Formula & Symmetry & Method & Calculated energy gap [eV] & observed \\
\hline
ordered Sn$_{0.5}$Ge$_{0.5}$Te & R3m & hybrid DFT (HSE06) & 0.62 & - \\
Cu9Sn6Sb2 & P-3m1 & r²SCAN+rVV10 & 0.00 & - \\
LiMgScTeO$_{6}$ & R3 & hybrid DFT (HSE06) & 5.11 & - \\
Sr$_{2}$BeO$_{3}$ (strontium beryllium oxide) & Cmce & hybrid DFT (HSE06) & 5.56 & - \\
Hf$_{2}$CN & R-3m & hybrid DFT (HSE06) & 0.00 & - \\
aluminium monotelluride & P-3m1 & DD-RSH-CAM with spin-orbit coupling & 1.66 & - \\
KNaAgSeCl & Cmc2$_{1}$ & DD-RSH-CAM with spin-orbit coupling & 2.07 & - \\
NbMoO4 & Pbcn & DFT (r2SCAN) & 0.80 & - \\
Zn16Ge15BiSb31Te & P1 & HSEsol & 0.59 & - \\
α-distrontium divanadate & - & DD-RSH-CAM with spin-orbit coupling & 7.09 & band gap = 2.97 eV (powder, UV-visible absorption edge) \\
Cu$_{2}$HgO$_{4}$ (copper mercury oxide) & Pbcm & DFT (r2SCAN) & 0.22 & - \\
Y$_{4}$ZrSi$_{3}$ (yttrium zirconium silicide) & I4/mcm & DFT (r2SCAN) & 0.00 & - \\
alpha-YDS & P-1 & r²SCAN+rVV10 & 4.97 & - \\
Ba$_{2}$TaAs$_{3}$ (barium tantalum arsenide) & Cmcm & hybrid DFT (HSE06) & 0.00 & - \\
Ba2AlTaO6 & P-3m1 & DFT (r2SCAN) & 3.90 & - \\
NaCaAlH$_{2}$F$_{4}$ & P321 & hybrid DFT (HSE06) & 5.06 & - \\